{"formula": "Fe₃Ge", "sg": "Fm3̄m, cubic", "measured": "Fe3Ge (P63/mmc): volume = 12.21 Å³/atom (diffraction)", "xc": "r2SCAN", "mean atomic volume [Å³/atom]": 11.9}
{"formula": "CsSc₃O₅", "sg": "P6̄m2, hexagonal", "xc": "r²SCAN+rVV10", "mean atomic volume [Å³/atom]": 13.9}
{"formula": "V₃AuC₂", "sg": "R3̄m, rhombohedral", "xc": "r2SCAN", "mean atomic volume [Å³/atom]": 11.3}
{"formula": "Ta₃Ru", "sg": "P4/nmm, tetragonal", "xc": "r2SCAN", "mean atomic volume [Å³/atom]": 16.8}
{"formula": "Cs₄BiSbO₅", "sg": "P1̄, triclinic", "xc": "r²SCAN+rVV10", "mean atomic volume [Å³/atom]": 26.2}
{"formula": "rhombohedral LaFeO₃", "measured": "LaFeO3 (Pnma): volume = 12.14 Å³/atom (275 K, diffraction)", "xc": "r²SCAN+U", "mean atomic volume [Å³/atom]": 12.2}
{"formula": "BaNbBi", "sg": "I4/mmm, tetragonal", "xc": "r²SCAN+rVV10", "mean atomic volume [Å³/atom]": 34.6}
{"formula": "Cs4Na2Li2Cu2Ga2Se5S3", "sg": "C2", "xc": "HSEsol", "mean atomic volume [Å³/atom]": 25.9}
{"formula": "Zr2Au2N", "sg": "R-3m", "xc": "r2SCAN", "mean atomic volume [Å³/atom]": 16.9}
{"formula": "BaAc₆Sb₄Te₂Se", "sg": "I4/mmm, tetragonal", "xc": "PBEsol", "mean atomic volume [Å³/atom]": 36.7}
{"formula": "LuCoC₂", "sg": "Amm2, orthorhombic", "xc": "r2SCAN", "mean atomic volume [Å³/atom]": 11.3}
{"formula": "CrBe₃₁C₁₆", "sg": "I4̄3m, cubic", "xc": "r2SCAN", "mean atomic volume [Å³/atom]": 7.0}
{"formula": "Sc₄SeS₄", "sg": "C222₁, orthorhombic", "xc": "r2SCAN", "mean atomic volume [Å³/atom]": 20.4}
{"formula": "Ga₂GeSe₂Br₂", "sg": "R3̄m, rhombohedral", "xc": "r²SCAN+rVV10", "mean atomic volume [Å³/atom]": 26.4}
{"formula": "CoRh₃", "sg": "P6₃/mmc, hexagonal", "xc": "r2SCAN", "mean atomic volume [Å³/atom]": 13.2}
{"formula": "LiB₃₂P₃₂", "sg": "P4̄3m, cubic", "xc": "r²SCAN+rVV10", "mean atomic volume [Å³/atom]": 11.5}
{"formula": "In₂TiWB₄O₆N₄", "sg": "P312, trigonal", "xc": "r2SCAN", "mean atomic volume [Å³/atom]": 15.7}
{"formula": "Mg11Zn4InS16", "sg": "I4/mmm", "xc": "r2SCAN", "mean atomic volume [Å³/atom]": 17.6}
{"formula": "Mo₂Tc₂C₃", "sg": "P6̄m2, hexagonal", "xc": "r2SCAN", "mean atomic volume [Å³/atom]": 10.8}
{"formula": "Tl₂PdSnSe₄", "sg": "I4/mcm, tetragonal", "xc": "r2SCAN", "mean atomic volume [Å³/atom]": 28.0}
{"formula": "CsZr8Se9", "sg": "P-6m2", "xc": "r2SCAN", "mean atomic volume [Å³/atom]": 21.6}
{"formula": "AgPbZn2(AsO4)3", "sg": "C2/c", "xc": "r2SCAN", "mean atomic volume [Å³/atom]": 13.2}
{"formula": "CuZnP", "sg": "F4̄3m, cubic", "xc": "PBEsol", "mean atomic volume [Å³/atom]": 14.6}
{"formula": "Sn₃SiO₅", "sg": "P2₁, monoclinic", "xc": "r2SCAN", "mean atomic volume [Å³/atom]": 15.9}